Simulation summary

boron nitride (Fmm2), isolated sheet, 2-layer-thick film
functional: LDA (VWN)
calculated bandgap energy: 3.9 eV
lab value: BN (hexagonal, P63/mmc): band gap = 5.9 eV (monolayer, 298 K, approximate value)

GeN₈Si₅ (I4̄)
functional: HSEsol
calculated bandgap energy: 5.1 eV

intermetallic CoAgAl₂ (P4/mmm)
functional: GGA-PBEsol
calculated bandgap energy: 0.0 eV

potassium sodium chloride (K₄NaCl₅) (C2/m), (100) surface plane, film thickness 19.1 Å
functional: HSE
calculated bandgap energy: 4.7 eV

B₂MgO₆Sr₂ (C2/m)
functional: r²SCAN
calculated bandgap energy: 5.5 eV
lab value: optical gap = 7.21 eV (single crystal, UV cut-off edge in transmission)

zincblende GeSi
functional: PBE0
calculated bandgap energy: 1.8 eV
lab value: Si0.5Ge0.5 (alloy, amorphous): optical gap = 1.43 eV (film, hydrogenated a-Si,Ge:H, about 50 at.% Ge, magnetron sputtered, Tauc plot)

zincblende indium phosphide
functional: revPBE
calculated bandgap energy: 0.6 eV
lab value: band gap = 1.35 eV (sphalerite, at Γ)

ferroelectric LiTaO3 (R3c)
functional: GLLB-SC
calculated bandgap energy: 6.4 eV
lab value: band gap = 4.53 eV (powder, diffuse reflectance)

gallium(II) sulfide, isolated sheet
functional: HSE06@PBE
calculated bandgap energy: 3.3 eV

tetragonal germanium dioxide
functional: PBE0@PBE
calculated bandgap energy: 4.1 eV
lab value: band gap = 4.68 eV (rutile, 10 K, optical absorption)

antiperovskite CInSc₃ (Pm3̄m)
functional: r²SCAN
calculated bandgap energy: 0.0 eV

Bi₃S₃SbTe₃ (Pm)
functional: PBE+D3(BJ)
calculated bandgap energy: 0.4 eV

intermetallic ZrCrRu₂(110) surface (P4/mmm), film thickness 4.5 Å
functional: GGA-PBE
calculated bandgap energy: 0.0 eV

Al₅As₃PSb(010) surface (Cm), film thickness 8.1 Å
functional: HSE06@PBE
calculated bandgap energy: 1.8 eV

cadmium zinc telluride (CdZnTe₂) (I4̄2d)
functional: HSE06@PBE
calculated bandgap energy: 1.5 eV

indium gallium aluminum nitride (InGaAl₂N₄) (I4̄), (100) surface plane, film thickness 11.5 Å
functional: HSE06@PBE
calculated bandgap energy: 1.3 eV

W2Mo5 (C2/m), (001) surface, 15.7 Å film
functional: r2SCAN+SOC
calculated bandgap energy: 0.0 eV

calcium vanadium tantalum oxide (Ca₂VTaO₆) (P4/mmm)
functional: r²SCAN
calculated bandgap energy: 0.0 eV

InAl2P3 (P3m1), (11-20) surface, 5.9 Å film
functional: HSEsol
calculated bandgap energy: 1.2 eV

HfTeSe (P3m1)
functional: HSE
calculated bandgap energy: 0.0 eV

ClIK₂Na₂O (I4mm)
functional: BLYP
calculated bandgap energy: 1.5 eV

fcc rhodium(110) surface, film thickness 5.3 Å
functional: GGA-PBE
calculated bandgap energy: 0.0 eV
lab value: bulk Rh (Fm-3m): band gap = 0 eV (a metal, no gap)

AsB₃GaN₃ (Cm)
functional: HSE06@PBE
calculated bandgap energy: 1.2 eV

intermetallic RuCoGaAl (P4mm)
functional: GGA-PBE
calculated bandgap energy: 0.0 eV